Computed values

compound & symmetry & system & measured & theory & result \\
\hline
CdBe3Se4 (cadmium beryllium selenide) & #4 & (100) surface plane & - & r²SCAN+rVV10 & surface energy 0.56 J/m² \\
Ca6FeCrN6 (calcium iron chromium nitride) & #38 & - & - & r2SCAN meta-GGA & magnetic moment 0.00 μB per atom \\
Ba4Au2Br & R-3m & (0001) surface & - & r2SCAN meta-GGA & adsorption energy of whole NH3 in r2SCAN -0.55 eV \\
NaBiS2 & C2/c & neutral Bi vacancy, Bi-rich & - & r²SCAN+rVV10 & formation energy 3.61 eV \\
Pd8InB & P-3m1 & (10-12) surface & - & DFT (PBEsol) & surface energy 1.60 J/m² \\
TaNb2O6 (tantalum niobium oxide) & #14 & (100) surface plane & - & r2SCAN meta-GGA & surface energy 1.24 J/m² \\
Ba6Cu4InO10S4Sc3 & #38 & - & - & r2SCAN meta-GGA & formation energy -2.47 eV per atom \\
zinc-blende InAs & F-43m & - & band gap 0.36 eV & HSE06 hybrid DFT & calculated band gap 0.35 eV \\
BaMg3Sb3 (barium magnesium antimonide) & #194 & - & - & r2SCAN meta-GGA & density 4.10 g/cm³; energy above competing phases 161 meV/atom; cohesive energy 2.77 eV/atom; states at Fermi level 0.73 per eV per atom \\
Al2Ti2S7 (aluminum titanium sulfide) & #164 & (0001) surface plane & - & vdW-DF3-opt2 & surface energy 0.16 J/m² \\
Cs4Mg3As2S2 & Cccm & (100) surface & - & r²SCAN+rVV10 & semilocal ionisation energy 2.03 eV; semilocal electron affinity -0.35 eV \\
LaInAs2 & P3m1 & - & - & r²SCAN+rVV10 & formation energy -0.89 eV per atom \\
CrGe7Ni8O48Te8 & #5 & - & - & r²SCAN+U & volume 10.6 Å³ per atom \\
AlCuP4Si2 & #82 & - & - & r2SCAN meta-GGA & shear modulus 63 GPa; Young's modulus 156 GPa \\
Cs3ErAs2 (cesium erbium arsenide) & #206 & - & - & r2SCAN meta-GGA & bulk modulus 25 GPa \\
alpha-NaO3V & - & - & NaO3V (Cc): volume 13.74 Å³/atom (diffraction) & r2SCAN meta-GGA & volume 13.8 Å³ per atom \\